Simulation summary

[LDA] orthorhombic PdAgO2 [Pmmm], (001) plane strained biaxially by +2%: near-Fermi-level density of states (DOS, window half-width ≈ 0.2 eV) = 0.409 states/eV per atom, mean Fermi velocity ⟨v_F⟩ = 3.352 10⁵ m/s
[rMS-RPBEl] tetragonal ordered W0.5Mo0.5Rh [I4/mmm]: mean atomic volume = 14.5 Å3/atom
[PBEsol] tetragonal ordered Mg0.75Hg0.25O [P4/nmm]: lowest zone-centre optic mode frequency (negative when imaginary) = -106.8 1/cm
[revTPSS] orthorhombic VWRhPt [Pmmm]: formation energy = -0.36 eV atom⁻¹
[PBEsol] tetragonal Mg2TiCu [I4/mmm]: near-Fermi-level density of states (DOS, window half-width ≈ 0.2 eV) = 0.598 states/eV per atom, G_VRH = 43.31 GPa, isotropic Young's modulus in the Voigt–Reuss–Hill (VRH) scheme = 108.0 GPa, C11 = 115.9 GPa, C12 = 48.71 GPa, C13 = 54.45 GPa
[AM05] orthorhombic MgCdSSe [Pmm2], at a pressure of 1.5 GPa: calculated minimum vertical band gap = 1.704 eV
[HSE06] rhombohedral KNS3 [R3m]: calculated minimum vertical band gap = 0.373 eV, hole effective mass (harmonic mean over directions) = 0.997 m_e, C11 = 25.02 GPa, C12 = 11.37 GPa, C13 = 1.05 GPa, C33 = 5.91 GPa
[HSE06] magnesium metasilicate post-perovskite [Cmcm], ε_[010] = -1%, uniaxial: calculated minimum vertical band gap = 7.119 eV; vs measured: unstrained MgSiO3 (enstatite, Pbca): band gap 8.8 eV (300 K, normal-incidence specular reflectance)
[r2SCAN+D4] trigonal cadmium chloride [P-3m1]: calculated minimum vertical band gap = 4.331 eV; vs measured: CdCl2 (R-3m): band gap 6.4 eV (single crystal, near-normal-incidence reflectance)
[r2SCAN] monoclinic Ca2VAsO7 [Cm], ε_[100] = +0.5%, uniaxial: maximum first-shell bond length around vanadium = 1.785 angstrom, mean transverse normal strain = -0.172 %
[PBEsol] cubic MgYCu4 [F-43m]: lowest zone-centre optic mode frequency (negative when imaginary) = 127.0 1/cm
[LDA] tetragonal LiBSe2 [I-42d], at a pressure of 4.5 GPa: mean atomic volume = 16.2 Å3/atom
[r2SCAN+rVV10] ZrSSe [Pmn21], on the lattice of TiSSe (remark: without LO-TO splitting): highest optical phonon frequency at Γ = 372 1/cm
[MACE-MPA-0 (machine-learned potential)] trigonal Ti2VAlC2 [P3m1]: mean atomic volume = 12.1 Å3/atom
[PET-MAD-S 1.6 (machine-learned potential)] Al3GaN3P [Cm]: polycrystalline longitudinal elastic wave velocity v_l = 8.697 km s⁻¹, isotropic aggregate V_S = 4.924 km s⁻¹, Debye temperature (elastic) = 698.0 K
[r2SCAN+D3(BJ)] tetragonal Rh2PdGa [I4/mmm]: formation energy = -0.30 eV atom⁻¹
[PBEsol] orthorhombic MgSe2 [Pnnm]: Debye temperature (elastic) = 267.0 K
[r2SCAN+SOC] trigonal LaAuMgSb2 [P3m1]: calculated band-gap energy = 0.00 eV
[PBEsol] Co3Ag2Cu [C2/m], on the lattice of Co3Ag2Al: lowest zone-centre optic mode frequency (negative when imaginary) = 86.06 1/cm
[r2SCAN] rhombohedral GaAl6N3As4 [R3m], keeping the GaAl6N3P4 lattice: near-Fermi-level density of states (DOS, window half-width ≈ 0.4 eV) = 0.066 states/eV per atom
[PBEsol] tetragonal TiGeSi [P4/mmm], keeping the WGeSi lattice: c-axis resistivity–mean free path product = 10.32 10⁻¹⁶ Ω m²
[rVV10] trigonal ZrSn2S4Se2 [P3m1], at a pressure of 2 GPa: lowest zone-centre optic mode frequency (negative when imaginary) = 27.78 1/cm
[optB86b-vdW] monoclinic Sb4S5 [P21] (remark: doubtful: it includes the strain energy of another functional's geometry): formation energy = -0.23 eV atom⁻¹
[r2SCAN] tetragonal Hf2Ru [P4/mmm]: formation energy = -0.53 eV atom⁻¹
[PBEsol] trigonal HfNbN2 [P-3m1]: near-Fermi-level density of states (DOS, window half-width ≈ 0.2 eV) = 0.298 states/eV per atom, G_VRH = 171.7 GPa, isotropic Young's modulus in the Voigt–Reuss–Hill (VRH) scheme = 434.2 GPa, C11 = 555.6 GPa, C12 = 174.4 GPa, C13 = 180.5 GPa
[PBEsol] trigonal KLiPdCl6 [P312]: hole effective mass (harmonic mean over directions) = 4.185 m_e, G_VRH = 6.72 GPa, isotropic Young's modulus in the Voigt–Reuss–Hill (VRH) scheme = 17.57 GPa, C11 = 28.44 GPa, C12 = 11.53 GPa
[MS0] Y2ZnIn [P4/mmm], -1.2% uniaxial strain along [001]: mean atomic volume = 24.3 Å3/atom
[PET-OMAD-S (machine-learned potential)] rhombohedral ScRhZnCd3 [R3m]: mean atomic volume = 17.6 Å3/atom
[PBEsol] monoclinic Cs2KAg3C6 [C2/m] (remark: doubtful: it relaxed to a cell whose proportions differ from the given one's by over 8%): direction-averaged optical dielectric constant = 3.383, n_∞ (orientational average) = 1.839
[HSE06] Cu2Ga2Se2TeS [C2]: formation energy = -0.59 eV atom⁻¹
[PET-MAD-S 1.6 (machine-learned potential)] orthorhombic Mg2GaGe [Amm2]: G_VRH = 32.38 GPa, isotropic Young's modulus in the Voigt–Reuss–Hill (VRH) scheme = 81.67 GPa, Poisson's ratio (Voigt–Reuss–Hill average) = 0.261, polycrystalline longitudinal elastic wave velocity v_l = 4.974 km s⁻¹, isotropic aggregate V_S = 2.829 km s⁻¹, Debye temperature (elastic) = 347.3 K
[HSE06] Li2YO6I [R-3], at 12 GPa: calculated minimum vertical band gap = 5.535 eV